Compound; Symmetry; System; Method; Remark; Result; experiment
Lu4CGa2; I4/mmm; -; PBEsol; -; "N(E) within ~0.2 eV of EF 0.252 states/eV per atom; modulus of rigidity (Hill average) 25.49 GPa; VRH-averaged elastic modulus E 68.88 GPa; elastic tensor component C11 180.5 GPa; elastic tensor component C12 8.20 GPa; elastic tensor component C13 48.10 GPa"; -
beta-bismuth(III) arsenate; -; -; HSE06; -; calculated bandgap energy 4.4 eV; -
Al3NbO7; Pnma; -; LDA; doubtful: it includes the strain energy of another functional's geometry; formation enthalpy -3.0 eV per atom; -
monoclinic Ba2BiTaO6; -; +3% (010) biaxial strain; CAM-B3LYP; -; calculated bandgap energy 6.4 eV; Ba2BiTaO6 (R-3): band gap 3.2 eV (film, 40 nm, optical absorption)
Ru5Pt4; I4/mmm; +1% uniaxial deformation along [110]; PBEsol; -; atomic volume 14 Å³/atom; -
Zn3SeTe2; I-4m2; -; LDA; -; calculated direct gap Eg,dir 0.908 eV; -
Al3InP4S12Se4; P1; -; HSE06; -; calculated bandgap energy 3.1 eV; -
In4Al3P6As; R3m; -; PET-OMat-S (machine-learned potential); -; B0 65 GPa; -